Computed values

Y2MoO6 (space group Ccce) by HSE → theoretical band-gap energy 4.0 eV
orthorhombic RaN4 (space group Pnma, No. 62) by r²SCAN → theoretical band-gap energy 0.0 eV
trigonal Ti2CH2 (space group P-3m1, No. 164) by optB86b-vdW → theoretical band-gap energy 0.0 eV
orthorhombic Cs2Rb2Mg3Br4Cl6 (space group Cmce, No. 64) by HSE → theoretical band-gap energy 5.8 eV
tetragonal BaGe2P2 (space group P42mc, No. 105) by HSE → theoretical band-gap energy 1.2 eV
defect chalcopyrite HgGa2Se4 (space group I-4, No. 82) by HSE → theoretical band-gap energy 1.9 eV [experimental value: band gap = 1.95 eV (defect chalcopyrite, 298 K)]
monoclinic MgAl10N2O19 (space group C2/m, No. 12) by r²SCAN+rVV10 → theoretical band-gap energy 1.3 eV
monoclinic AgMg2InSe4 (space group Cm, No. 8) by HSE → theoretical band-gap energy 1.2 eV
Ba3Hf4Ta4O21 (space group P3c1) by r²SCAN → theoretical band-gap energy 3.8 eV
rhombohedral GdCuO2 (space group R-3m, No. 166) by HSE → theoretical band-gap energy 3.9 eV
tetragonal Ba4HgAl6O14 (space group I-42m, No. 121) by DD-RSH-CAM with spin-orbit coupling → theoretical band-gap energy 6.7 eV
B2AsP (space group Pmn21) by G0W0 with spin-orbit coupling → theoretical band-gap energy 1.9 eV
monoclinic LiGaSiAs2Te (space group Cc, No. 9) by HSE → theoretical band-gap energy 2.0 eV
ScAsSe2S (space group P63/m) by r²SCAN+rVV10 → theoretical band-gap energy 1.3 eV
orthorhombic K2FeO4 (space group Pnma, No. 62) by HSE → theoretical band-gap energy 3.6 eV
hexagonal Sr3BiN (space group P63/mmc, No. 194) by r²SCAN+rVV10 → theoretical band-gap energy 0.9 eV [experimental value: Sr3BiN (Pm-3m): optical gap = 0.89 eV (at an unstated temperature, by diffuse reflectance, on a powder)]
tetragonal FeB4 (space group P42/nmc, No. 137) by HSE → theoretical band-gap energy 2.4 eV [experimental value: FeB4 (Pnnm): band gap = 0 eV (a metal, no gap)]
hexagonal Cr3GeB4 (space group P-6m2, No. 187) by r²SCAN → theoretical band-gap energy 0.0 eV
trigonal AlSiCN (space group P3m1, No. 156) by GGA-PBEsol → theoretical band-gap energy 3.3 eV
trigonal GeS2 (space group P-3m1, No. 164) by HSE06+D3 → theoretical band-gap energy 1.3 eV [experimental value: GeS2 (phase not stated): band gap = 3.4 eV]
rhombohedral AgNbS2 (space group R3m, No. 160) by HSE → theoretical band-gap energy 0.0 eV
monoclinic CsRb5BaSi8O20 (space group Cm, No. 8) by HSE → theoretical band-gap energy 5.8 eV
Nb3Re4Al2 (space group I4/mmm) by r²SCAN → theoretical band-gap energy 0.0 eV
cubic CdTe by HSE → theoretical band-gap energy 1.5 eV [experimental value: band gap = 1.5 eV (zinc blende)]
tetragonal SnO2 (space group P42/mcm, No. 132) by r²SCAN+rVV10 → theoretical band-gap energy 1.3 eV [experimental value: SnO2 (phase not stated): band gap = 3.5 eV (before swift heavy ion irradiation)]
tetragonal BeSeO4 (space group I-4, No. 82) by DD-RSH-CAM with spin-orbit coupling → theoretical band-gap energy 9.6 eV
hexagonal NbS (space group P-6m2, No. 187) by r²SCAN → theoretical band-gap energy 0.0 eV
monoclinic Zn2Sn2SbAs3 (space group C2, No. 5) by HSE → theoretical band-gap energy 0.5 eV
cubic Lu4Pt3N4 (space group P-43m, No. 215) by HSE (remark: without spin-orbit coupling) → theoretical band-gap energy 0.0 eV
Sc3N2S (space group P63/mmc) by r²SCAN → theoretical band-gap energy 0.0 eV
tetragonal MgCdGe2As4 (space group I-4, No. 82) by r²SCAN+rVV10 → theoretical band-gap energy 0.8 eV
orthorhombic AlNbO3 (space group Pca21, No. 29) by HSE → theoretical band-gap energy 1.8 eV